Simulation summary

Formula  Symmetry  Case  Functional  Remark  Result  experiment
NaAlGe3O8  Cm  -  PET-MAD, harmonic (on a structure that the potential relaxed and DFT didn't)  -  minimum optical mode frequency at Γ from a machine-learning force field (MLFF, imaginary modes negative) 53 1/cm; ω$_{max}$(Γ) (MLIP, no LO-TO splitting) 856 1/cm; lowest vibrational wavenumber among modes that double the unit cell (machine-learned force field, negative when imaginary) -75 1/cm; largest imaginary phonon frequency from a machine-learning potential (given as negative, 0 if none) -75 1/cm; maximum phonon frequency (machine-learning potential) 884 1/cm  -
(1 0 0) PtIn$_3$ surface  P4$_2$/mnm  -  DFT-PBE  perhaps lowered by a distortion  E$_{surf}$ 0.4 J m⁻²  -
450 °C-annealed ZnTe with a MgTe content of 3% and lithium doping of 10^18.3 cm⁻³ (growth conditions: 500 °C, anion share 0.55, 10^0 bar hydrogen)  -  -  Ours   (r2SCAN)  -  supersaturation expressed as a chemical potential difference -0.236 eV  -
La2Sb  Pnnm  -  DFT-PBE  -  mean atomic volume 39 Å^3/atom  La2Sb (I4/mmm): volume = 32.32 Å³/atom (diffraction)
Sr$_3$MgSnO$_6$  R$\bar{3}$c  ion: H, by: interstitial  the learned potential PET-MAD (on structures that it relaxed and DFT didn't)  -  H interstitial migration energy E$_m$ (machine learning interatomic potential) 0.34 eV  -
GaSe (Cd doping 10^18.05/cm³, Te doping 10^20.7/cm³, growth temp. 900°C, anion share 1)  -  -  HSE06 defect and phase energies in mass-action equilibrium  -  supersaturation expressed as a chemical potential difference 0.260 eV  -
CaTi$_2$O$_4$Cl$_2$  I4/mmm  -  rev-vdW-DF2  -  theoretical E$_g$ 1.5 eV  -
Sc$_2$Hf$_4$Si$_3$  I4/mcm  -  DFT-r2SCAN  -  mean atomic volume 19 Å^3/atom  -
Mg3ZnO4  Cmmm  -  DFT-r2SCAN  -  mean atomic volume 9 Å^3/atom  -
NaLiMoO$_4$  R$\bar{3}$  -  DFT-r2SCAN  -  theoretical density 2.90 g/cm^3; ΔE vs. competing phases 26 meV/atom; cohesive energy E$_c$ 5.06 eV atom⁻¹  -
SrLa$_2$Cu$_2$O$_6$  I4/mmm  -  DFT-r2SCAN  -  formation energy per atom -2.5 eV atom⁻¹  -
K2Mg2Te3  I-4m2  -  r2SCAN+rVV10  -  magnetic moment 0.0 μB per atom  -
Sr$_3$H$_4$(BH$_4$)$_2$  C2/c  -  DFT-r2SCAN  -  magnetic moment 0.0 μB per atom  -
NdRhSi  P2$_1$3  -  DFT-r2SCAN  4f moments left out  magnetic moment 0.0 μB per atom  -
Hf in FER-type silica with 2 Ge  -  -  r2SCAN-D4  -  H$_2$O binding energy 92.8 kJ mol⁻¹; theoretical density 2.12 g/cm^3; pore-limiting diameter (PLD) 4.4 Å  -
(01$\bar{1}$2) Na$_3$TaI$_2$F$_6$ surface  P$\bar{3}$  -  r2SCAN+rVV10  -  IP 6.6 eV  -